{"compound": "Zn₂TiO₄", "space_group": "No. 95", "system": "titanium-site zirconium, 1 in 4", "method": "PBEsol", "theoretical largest energy gap near the Fermi level [eV]": 2.415, "theoretical E_LUMO − E_HOMO [eV]": 2.415, "experiment": "undoped Zn2TiO4 (cubic inverse spinel, Fd-3m): optical gap = 3.44 eV (direct Tauc plot, phase assigned within multiphase powder, diffuse reflectance Tauc plot)"}
{"compound": "Al4P3As", "space_group": "Amm2", "method": "LDA", "theoretical largest energy gap near the Fermi level [eV]": 1.211, "theoretical E_LUMO − E_HOMO [eV]": 1.211}
{"compound": "W3MoS8", "space_group": "Pmm2", "method": "PBE0", "theoretical largest energy gap near the Fermi level [eV]": 2.021, "theoretical E_LUMO − E_HOMO [eV]": 2.021, "experiment": "Mo0.25W0.75S2 (alloy, P63/mmc): optical gap = 1.9 eV (1 layer, reflectance contrast at room temperature)"}
{"compound": "PbCdSe₂", "space_group": "No. 156", "method": "r2SCAN+rVV10", "theoretical largest energy gap near the Fermi level [eV]": 1.070, "theoretical E_LUMO − E_HOMO [eV]": 1.070}